Simulation summary

When RuCuAl2 (P4/mmm) is calculated with r2SCAN meta-GGA (remark: doubtful: it includes the strain energy of another functional's geometry), the E_f is -0.56 eV atom⁻¹. We ran optB88-vdW on Al2 Lu1 O6 Y1 (P4/mmm) (lattice parameters set to LaYAl₂O₆ values) and found that its electron band mass is 0.48 mₑ. We ran DFT (PBEsol) on Hf2 N3 V1 (I4/mmm) and found that its magnetic moment per atom is 0.15 μ_B/atom. When Co1 Cu3 (R-3m) is calculated with DFT-LDA, the mean atomic volume is 10.6 Å³/atom. When a free-standing 2D crystal of Pt1 Se2 Te2 Ti1 (uniaxial strain ε_xx = +4%, x ∥ shortest lattice vector) is calculated with DFT (PBEsol) (remark: doubtful), the WF is 4.40 eV. When Al1 Cu1 O2 (P4/mmm) is calculated with r2SCAN+D3(BJ), the D(E) averaged from about 0.2 eV below to about 0.2 eV above E_F is 0.188 states/eV per atom and the average v_F is 1.787 10⁵ m/s. We ran HSE06@PBE on Cd1 O4 Zn3 (Pm) (+2% uniaxial deformation along [010], cell otherwise fixed) and found that its computed lowest direct band-gap energy E_dir is 1.950 eV. Experimentally, Cd1 O4 Zn3 (alloy, P63mc) has a band gap of 2.46 eV (film, near-band-edge luminescence). We ran PET-OMat-S (machine-learned potential) on Ca2 Mn1 O8 Ti2 (C2/m) (biaxial ε_∥ = +2%, (001) plane) (remark: without LO-TO splitting) and found that its ω_max(Γ) is 642 cm⁻¹. When a free-standing 2D crystal of Al1 Se1 (uniaxial strain ε_xx = +1.5%, x ∥ shortest lattice vector) is calculated with PBEsol+D3(BJ), the IP is 5.09 eV. We ran PBE+D3 on Mg1 O6 Sn2 Zn1 (R3) (biaxial ε_∥ = +1.2%, (0001) plane) and found that its hole effective mass (harmonic mean over directions) is 2.132 mₑ, its energy relative to the unstrained structure is 3.394 meV atom⁻¹ and its mean in-plane stress σ_∥ (positive = tensile) is 3.830 GPa. We ran DFT-LDA on Ga4Te2SeS (P3m1) and found that its mean atomic volume is 25.7 Å³/atom. We ran DFT (PBEsol) on Ag1 B2 C2 Na1 (P-3m1) (lattice parameters set to CuAgB₂C₂ values) and found that its D(E) averaged from about 0.2 eV below to about 0.2 eV above E_F is 0.236 states/eV per atom.